Calculated properties

## TiGeSb (space group Pnma)
r2SCAN meta-GGA results
volume per atom: 19 Å³/atom
expt.: TiGeSb (P4/nmm): volume 18.76 Å³/atom (295 K, diffraction)

## W2AlB2 (tungsten aluminum boride) (space group Pmmn)
r2SCAN meta-GGA results
volume per atom: 11 Å³/atom

## Ba3La2Sc5O13 (barium lanthanum scandium oxide) (space group P4/mmm)
r2SCAN meta-GGA results
volume per atom: 15 Å³/atom

## Mg4GeBiI (space group P-3m1)
r2SCAN+rVV10 results
volume per atom: 27 Å³/atom

## V3(PO4)2 (space group P21/c)
r2SCAN+U results
volume per atom: 12 Å³/atom

## intermetallic Lu3Pd5 (space group Cmcm)
r2SCAN+rVV10 results
volume per atom: 18 Å³/atom

## Sr2Ca2GeTe2 (space group Fdd2)
r2SCAN+rVV10 results
volume per atom: 31 Å³/atom

## Ca4IrIn (space group P-1)
r2SCAN meta-GGA results
volume per atom: 30 Å³/atom

## ThP2S6 (space group P4_2/m)
r2SCAN+rVV10 results
volume per atom: 26 Å³/atom

## TaW3C3 (tantalum tungsten carbide) (space group Pm-3m)
r2SCAN meta-GGA results
volume per atom: 12 Å³/atom

## ordered Zr0.125Ti0.875N (space group Fm-3m)
r2SCAN meta-GGA results
volume per atom: 10 Å³/atom

## TlCO3 (space group Cmcm)
DFT (PBEsol) results
volume per atom: 14 Å³/atom